{"formula": "YAu4Zn3", "sg": "R-3m", "case": "Zr substituting for Y, 1 in 4", "xc": "r²SCAN", "lattice constant a [Å]": 4.409, "lattice constant c [Å]": 25.25, "mean distance from the doped site to its 14 nearest neighbours [Å]": 3.178, "change in volume per atom [%]": -1.521}
{"formula": "ZnCa₂N₂", "sg": "I4/mmm", "case": "substitutional Ga on the Zn site, 1/5 substitution", "xc": "GGA-PBEsol", "lattice constant a [Å]": 3.545, "lattice constant c [Å]": 12.47, "mean distance from the doped site to its 2 nearest neighbours [Å]": 1.784, "change in volume per atom [%]": -0.175}
{"formula": "TaCs₂ClBr₅", "sg": "I4mm", "xc": "r²SCAN", "lattice constant a [Å]": 7.649, "lattice constant c [Å]": 10.74}
{"formula": "Mo₂CrC₂", "sg": "C2/m", "xc": "r²SCAN", "lattice constant a [Å]": 5.267, "lattice constant b [Å]": 3.040, "lattice constant c [Å]": 7.148, "density [g/cm³]": 8.019, "mean distance to the nearest neighbour [Å]": 2.092, "mean distance from Cr to its 6 nearest neighbours [Å]": 2.118}
{"formula": "alpha-USi₂", "xc": "r²SCAN", "lattice constant a [Å]": 3.865, "lattice constant c [Å]": 14.08, "density [g/cm³]": 9.287, "mean distance to the nearest neighbour [Å]": 2.514, "shortest distance between two atoms [Å]": 2.288, "measured": "a = 3.98 Å (X-ray diffraction), density = 8.98 g/cm³ (α (θ), tetragonal)"}
{"formula": "ZrBaO₃", "sg": "I4/mcm", "case": "substitutional C on the O site (6-fold site), 4.17% C-doped", "xc": "r²SCAN", "lattice constant a [Å]": 5.935, "lattice constant c [Å]": 8.545, "mean distance from the doped site to its 2 nearest neighbours [Å]": 2.271, "change in volume per atom [%]": 1.234}
{"formula": "Ni₄Pt₃Co₂Mn₃", "sg": "P4mm", "case": "substitutional Ag on the Ni site (next to 4 Mn, 4 Ni and 4 Pt), 6.25% Ag-doped", "xc": "r²SCAN", "lattice constant a [Å]": 3.770, "lattice constant c [Å]": 10.88, "mean distance from the doped site to its 12 nearest neighbours [Å]": 2.688, "change in volume per atom [%]": 1.010}
{"formula": "AlZnNi₄Zr₂", "sg": "P-3m1", "xc": "r²SCAN", "lattice constant a [Å]": 4.068, "lattice constant c [Å]": 8.020, "density [g/cm³]": 7.361, "mean distance to the nearest neighbour [Å]": 2.502, "shortest distance between two atoms [Å]": 2.444}
{"formula": "Ga₃In₅As₈", "sg": "Pm", "xc": "r²SCAN", "lattice constant a [Å]": 7.296, "lattice constant b [Å]": 4.197, "lattice constant c [Å]": 13.92}
{"formula": "calcium titanate-type Al₂MgO₄", "case": "substitutional C on the O site (next to 3 Al), 2.5% C-doped", "xc": "HSE06", "lattice constant a [Å]": 2.790, "lattice constant b [Å]": 9.173, "lattice constant c [Å]": 9.375, "mean distance from the doped site to its 3 nearest neighbours [Å]": 2.039, "change in volume per atom [%]": 0.951}
{"formula": "Al₇AgCa₂", "sg": "P4mm", "case": "substitutional Pb on the Ag site, 1/4 substitution", "xc": "r²SCAN", "lattice constant a [Å]": 4.269, "lattice constant c [Å]": 11.52, "mean distance from the doped site to its 5 nearest neighbours [Å]": 2.828, "change in volume per atom [%]": 1.976}
{"formula": "Al₂Ru₃Mo", "sg": "P4/mmm", "xc": "r²SCAN", "lattice constant a [Å]": 3.005, "lattice constant c [Å]": 9.141, "density [g/cm³]": 9.117, "mean distance to the nearest neighbour [Å]": 2.599, "shortest distance between two atoms [Å]": 2.560}
{"formula": "MgMnRhPt", "case": "(110) film, about 9 Å thick", "xc": "GGA-PBEsol", "lattice constant a [Å]": 4.319, "lattice constant b [Å]": 6.108, "mean distance to the nearest neighbour [Å]": 2.599, "height between the outermost atoms [Å]": 7.090}
{"formula": "SrGeN₂", "sg": "P2₁/c", "xc": "HSE06", "lattice constant a [Å]": 5.978, "lattice constant b [Å]": 7.758, "lattice constant c [Å]": 5.619, "density [g/cm³]": 5.147, "mean distance to the nearest neighbour [Å]": 2.015, "β of the conventional cell [°]": 111.2}
{"formula": "InAgYCa", "sg": "F-43m", "case": "substitutional Ge on the In site, 1/8 substitution", "xc": "r²SCAN", "lattice constant a [Å]": 7.414, "mean distance from the doped site to its 8 nearest neighbours [Å]": 3.109, "change in volume per atom [%]": -1.288}
{"formula": "ZrPtPd2", "sg": "P4/mmm", "xc": "r²SCAN", "lattice constant a [Å]": 3.985, "lattice constant c [Å]": 4.058, "density [g/cm³]": 12.87, "mean distance to the nearest neighbour [Å]": 2.817, "mean distance from Zr to its 12 nearest neighbours [Å]": 2.835}
{"formula": "Mo₆WNb₃", "sg": "P2₁/m", "xc": "r²SCAN", "lattice constant a [Å]": 7.836, "lattice constant b [Å]": 4.509, "lattice constant c [Å]": 9.580, "density [g/cm³]": 10.59, "mean distance to the nearest neighbour [Å]": 2.738, "β of the conventional cell [°]": 105.9}
{"formula": "FeScGe", "sg": "P4/nmm", "case": "substitutional Co on the Fe site, 1/8 substitution", "xc": "GGA-PBEsol", "lattice constant a [Å]": 3.775, "lattice constant c [Å]": 6.520, "mean distance from the doped site to its 12 nearest neighbours [Å]": 2.640, "change in volume per atom [%]": 0.152}
{"formula": "Ni12Sn3Bi", "sg": "P4/mmm", "xc": "r²SCAN", "lattice constant a [Å]": 3.713, "lattice constant c [Å]": 14.84}
{"formula": "AlIn₂PSb₂", "sg": "P3m1", "case": "substitutional Ga on the In site (site 3 of 4), 1/16 substitution", "xc": "r²SCAN", "lattice constant a [Å]": 4.373, "lattice constant c [Å]": 21.55, "mean distance from the doped site to its 4 nearest neighbours [Å]": 2.643, "change in volume per atom [%]": -0.873}
{"formula": "Mg2CdZnO4", "sg": "P3m1", "xc": "r²SCAN", "lattice constant a [Å]": 3.325, "lattice constant c [Å]": 10.75}
{"formula": "Zn₂Hg₂S₃Te", "sg": "Pm", "case": "substitutional P on the S site (site 3 of 6), 1/12 substitution", "xc": "r²SCAN", "lattice constant a [Å]": 7.138, "lattice constant b [Å]": 4.026, "lattice constant c [Å]": 13.68, "mean distance from the doped site to its 4 nearest neighbours [Å]": 2.405, "change in volume per atom [%]": -0.905}
{"formula": "Li₄SSe", "sg": "P4/mmm", "case": "substitutional N on the S site, 1/4 substitution", "xc": "r²SCAN", "lattice constant a [Å]": 4.065, "lattice constant c [Å]": 5.716, "mean distance from the doped site to its 8 nearest neighbours [Å]": 2.332, "change in volume per atom [%]": -4.367}
{"formula": "ZrTeS₄", "sg": "Pmn2₁", "xc": "rev-vdW-DF2", "lattice constant a [Å]": 3.725, "lattice constant b [Å]": 6.580, "lattice constant c [Å]": 11.65}